When 1T-platinum(IV) sulfide in P-3m1 is calculated with HSE06+D3(BJ) (remark: doubtful: it relaxed to a cell whose proportions differ from the given one's by over 8%), the cell volume per atom is 16.8 A^3/atom. Measurements on PtS2 (P-3m1) find a volume of 18.26 Å³/atom (diffraction).
When Heusler AlCo2Ta (-1.5% (001) biaxial strain) is calculated with HSE06, the cell volume per atom is 12.9 A^3/atom.
When Bi2CaO6 in P-31m is calculated with MACE-MPA-0 (machine-learned potential), the cell volume per atom is 15.4 A^3/atom.
We ran PBEsol on Y3Tl3S3TeSe2 in Cm and found that its cell volume per atom is 27.3 A^3/atom.
When ScZn2NO2 in Cmc21 is calculated with r2SCAN+rVV10, the cell volume per atom is 12.2 A^3/atom.
We ran PBEsol on MoSi2-type AlAu2 (+1% (110) biaxial strain) and found that its cell volume per atom is 16.3 A^3/atom.
We ran r2SCAN+D3(BJ)-ATM on seifertite (SiO2) in Pbcn and found that its cell volume per atom is 7.6 A^3/atom. As measured, SiO2 (P3221) has a volume of 12.57 Å³/atom (diffraction).
When HfMoSi2C4 in P3m1 (+2% biaxial strain in the (0001) plane) is calculated with r2SCAN+SOC, the cell volume per atom is 12.7 A^3/atom.